| Crystal | Space group | Functional | Modulus of rigidity [GPa] | E [GPa] | Negative ratio of transverse to axial strain | Density ρ [g/cm³] | Bulk modulus (K) [GPa] | Elastic anisotropy (universal index) | experimental value |
|---|---|---|---|---|---|---|---|---|---|
| Ho<sub>2</sub>Au | Pnma | r2SCAN meta-GGA | 25.6 | 68.5 | 0.34 | 11.5 | 69.5 | 0.87 | - |
| (H<sub>3</sub>O)Cl·H<sub>2</sub>O | P2<sub>1</sub>/c | r²SCAN+rVV10 | 8.7 | 22.8 | 0.31 | 1.59 | 19.3 | 0.75 | density 1.46 g/cm³ (solid) |
| Co3Mn3V2O16 | P1 | r²SCAN+U | 80.5 | 202 | 0.25 | 4.85 | 135 | 0.19 | - |
| ScGaO<sub>3</sub> | C2/c | r2SCAN meta-GGA | 69.9 | 184 | 0.32 | 4.60 | 166 | 0.31 | - |
| BaMn<sub>2</sub>P<sub>2</sub> | I4/mmm | r2SCAN meta-GGA | 36.2 | 88.9 | 0.23 | 4.82 | 54.6 | 0.35 | - |
| Ca<sub>2</sub>Pt<sub>2</sub>In<sub>3</sub>Ga | Cm | r2SCAN meta-GGA | 33.5 | 87.4 | 0.30 | 8.44 | 72.9 | 0.82 | - |
| NbVW | Imma | r2SCAN meta-GGA | 90.2 | 239 | 0.33 | 11.2 | 229 | 0.09 | - |
| BaSrMnCu<sub>2</sub>As<sub>2</sub>O<sub>2</sub> | I4mm | r2SCAN meta-GGA | 51.4 | 127 | 0.24 | 6.30 | 78.7 | 0.55 | - |
| Ti8TaBi2 | C2/m | r2SCAN meta-GGA | 54.6 | 141 | 0.29 | 7.99 | 111 | 0.72 | - |
| Ba2PdPt | P21/m | r2SCAN meta-GGA | 16.3 | 43.0 | 0.32 | 7.96 | 39.2 | 0.22 | - |
| H2BOF3 | P21/c | r²SCAN+rVV10 | 12.4 | 29.7 | 0.20 | 2.21 | 16.0 | 2.1 | - |
| AgTi4S8 | C2/m | r2SCAN meta-GGA | 24.8 | 63.1 | 0.27 | 3.56 | 39.2 | 4.5 | - |
| LaTiPd6 | P4/mmm | r2SCAN meta-GGA | 59.5 | 157 | 0.32 | 10.3 | 147 | 0.09 | - |
| anatase HfO2 | I41/amd | r2SCAN meta-GGA | 49.3 | 136 | 0.38 | 8.32 | 192 | 2.1 | HfO2 (P21/c): shear modulus 109.2 GPa (powder, sonic resonance at room temperature); HfO2 (PbCl2 type, Pnma): bulk modulus 340 GPa; HfO2 (monoclinic, P21/c): Young's modulus 240 GPa (298 K); HfO2 (phase not stated): Poisson's ratio 0.2; HfO2 (tetragonal, P42/nmc): density 10 g/cm³ (high-temperature form) |
| Ca3La5Te8 | R-3m | r²SCAN+rVV10 | 27.6 | 70.5 | 0.28 | 5.78 | 52.7 | 2.6 | - |
| Pd<sub>5</sub>B | Cm | r2SCAN meta-GGA | 49.0 | 134 | 0.37 | 11 | 177 | 1.5 | - |
| La<sub>3</sub>Pd<sub>2</sub>In<sub>3</sub> | P-62m | r2SCAN meta-GGA | 23.8 | 63.7 | 0.34 | 7.61 | 66.6 | 0.80 | - |
| MgV<sub>4</sub>S<sub>8</sub> | P-1 | r2SCAN meta-GGA | 38.6 | 95.0 | 0.23 | 3.38 | 54.2 | 1.2 | - |
| Ti<sub>2</sub>Ga<sub>3</sub> | P4/m | r2SCAN meta-GGA | 78.7 | 194 | 0.23 | 6.54 | 119 | 0.28 | - |
| Ca<sub>2</sub>ZnO<sub>3</sub> | Cmc2<sub>1</sub> | r2SCAN meta-GGA | 32.5 | 88.1 | 0.36 | 3.65 | 99.7 | 2.1 | - |
| Sr4PbTe5 | I4/mmm | r²SCAN+rVV10 | 23.1 | 57.6 | 0.25 | 5.44 | 38.0 | 1.4 | - |
| Ba<sub>3</sub>SrRu<sub>2</sub>O<sub>9</sub> | P-3m1 | r2SCAN meta-GGA | 62.2 | 157 | 0.26 | 6.35 | 104 | 0.71 | - |
| Sc<sub>4</sub>Ni<sub>2</sub>InSi<sub>4</sub> | C2/m | r2SCAN meta-GGA | 76.1 | 188 | 0.23 | 4.81 | 117 | 0.36 | - |
| MgMnV<sub>5</sub>O<sub>12</sub> | P1 | r²SCAN+U | 41.1 | 107 | 0.30 | 3.73 | 82.6 | 1.0 | - |
| NiSbF | Pmmn | r2SCAN meta-GGA | 38.0 | 101 | 0.33 | 7.52 | 97.8 | 6.4 | - |
| Y<sub>4</sub>MgPdZn<sub>2</sub> | R-3m | r2SCAN meta-GGA | 29.5 | 76.7 | 0.30 | 5.49 | 64.0 | 0.40 | - |
| Hg<sub>2</sub>O(NO<sub>3</sub>) | P2<sub>1</sub>/c | r²SCAN+rVV10 | 11.6 | 32.0 | 0.38 | 7.75 | 37.6 | 1.5 | - |
| Y<sub>2</sub>GeSi | P2<sub>1</sub>/m | r2SCAN meta-GGA | 65.7 | 158 | 0.20 | 5.20 | 89.0 | 0.50 | - |
| Ba<sub>3</sub>SrSi<sub>8</sub>O<sub>8</sub>N<sub>8</sub> | P1 | r2SCAN meta-GGA | 50.0 | 125 | 0.26 | 4.23 | 80.5 | 3.0 | - |
| Cu(OH)Cl | P21/c | r²SCAN+rVV10 | 21.9 | 57.4 | 0.31 | 3.84 | 50.1 | 1.2 | bulk modulus 49.2 GPa (monoclinic Phase-I, powder, 300 K, high-pressure synchrotron XRD); Cu(OH)Cl (hexagonal): density 3.78 g/cm³ |
| Cu<sub>2</sub>Au<sub>6</sub>Al | Fmmm | r2SCAN meta-GGA | 24.6 | 69.8 | 0.42 | 15.6 | 148 | 1.8 | - |
| YNiGaAl<sub>3</sub> | Cmcm | r2SCAN meta-GGA | 60.7 | 151 | 0.24 | 4.87 | 97.0 | 0.33 | - |